First-principles data

| crystal | space group | system | method | remark | result | experimental value |
|---|---|---|---|---|---|---|
| TiMoN2 | R-3m | at 12 GPa | GGA-PBE | - | ΔV/V<sub>0</sub> -3.575 % | - |
| Rb4IrAuC4 | P-3m1 | - | GGA-PBEsol | - | electron effective mass 0.25 mₑ | - |
| Cd<sub>4</sub>SnSeTe<sub>4</sub> | No. 99 | - | rev-vdW-DF2 | doubtful: the cell's symmetry or starting geometry may have kept it from a lower structure | formation energy per atom 0.00 eV per atom | - |
| ScBi<sub>2</sub>AlO<sub>6</sub> | No. 187 | - | MACE-MPA-0+D3(BJ) (machine-learned potential) | without LO-TO splitting | highest optical phonon frequency at Γ 713 cm-1 | - |
| Ga<sub>6</sub>NP<sub>5</sub> | No. 21 | +2.4% biaxial strain in the (001) plane | PW91 | - | directionally averaged hole effective mass (harmonic mean) 0.158 mₑ | - |
| SrTiNi<sub>2</sub>Zn | No. 38 | -1% biaxial strain in the (001) plane | PET-OMat-S (machine-learned potential) | - | V/N 18.7 Å³/atom | - |
| BaZnC<sub>2</sub>O<sub>6</sub> | No. 166 | - | HSE06@PBE | - | calculated lowest direct bandgap 5.187 eV | - |
| TaNb4C5 | P-6m2 | - | r2SCAN+rVV10 | - | density of states within about 0.2 eV of the Fermi energy 0.747 states/eV per atom | - |
| Li<sub>2</sub>GeTeO<sub>6</sub> | No. 146 | - | GW (G0W0@PBE) | - | calculated electronic band gap 3.41 eV | band gap 4.65 eV (powder, diffuse reflectance) |
| Co<sub>3</sub>Cu<sub>2</sub> | No. 12 | - | AM05 | - | density of states within about 0.2 eV of the Fermi energy 1.087 states/eV per atom; spin polarization near the Fermi level -68.41 %; maximum atom-resolved spin moment 1.542 μB | - |
| Ca2ZrTiO4S2 | I4mm | - | r²SCAN | doubtful | electron effective mass 0.66 mₑ | - |
| Hg<sub>6</sub>S<sub>2</sub>Se<sub>3</sub>Te | No. 156 | -1% biaxial strain in the (0001) plane | Stillinger-Weber (force field) | - | V/N 27.6 Å³/atom | - |
| Nb4AsP3 | C2 | -3% biaxial strain in the (001) plane | GGA-PBE | - | calculated electronic band gap 0.00 eV | - |
| CsMnOF<sub>3</sub> | No. 55 | - | PBE+U | - | maximum atom-resolved spin moment 3.800 μB | - |
| willemite-II Si3N4 | I-43d | - | HSE06@PBE | - | calculated lowest direct bandgap 5.726 eV | Si3N4 (cubic spinel, Fd-3m): band gap 4.8 eV (powder, soft X-ray absorption and emission spectroscopy) |
| BaTiO<sub>3</sub> | No. 38 | +4.5% uniaxial strain along [100], other dimensions held | DFT-LDA | - | directionally averaged hole effective mass (harmonic mean) 1.384 mₑ | - |